* Cd2SeTe in P3m1: HSEsol computed min. direct gap 0.975 eV
* alpha-Ge3N4, +1.5% biaxial strain in the (0001) plane: PBE0 computed min. direct gap 4.325 eV
* WMoS2Se2 in Pm, +4.5% uniaxial strain along [100]: PBE0 computed min. direct gap 2.677 eV; vs experimental value: WMoS2Se2 (alloy, P63/mmc): optical gap 1.74 eV (nanostructure, UV-Vis absorbance)
* InGaO3 in R3c, #161: HSE06@PBE computed min. direct gap 3.355 eV; vs experimental value: InGaO3 (β-Ga2O3 type, C2/m): band gap 3.3 eV (approximate)